Calculated properties

When epsilon-InSe (uniaxially strained by +2.4% along [0001], zero transverse strain) is calculated with LDA, the calculated band gap is 0.32 eV. In the lab, unstrained InSe (P-6m2) shows a band gap of 1.31 eV (4 K, near-band-edge photoluminescence peak).
When TlCu2InCl6 (R-3) (at 2 gigapascals) is calculated with HSE06, the lattice constant a is 6.807 Å, the unit-cell edge length c is 19.28 Å, the mass per unit volume is 4.243 g/cm^3, the mean distance to the closest neighbouring atom is 2.353 Å, the shortest Tl–neighbor distance in the first coordination shell is 3.106 Å and the maximum distance from Tl to its first-shell neighbors is 3.106 Å.
When MgCdSnSeS2 (Cm) is calculated with HSE06, the volume per atom is 21.8 Å³ per atom.
When NaH3N3C3O3Cl (R3m) is calculated with MACE-MPA-0 (machine-learned potential), the volume per atom is 13.5 Å³ per atom.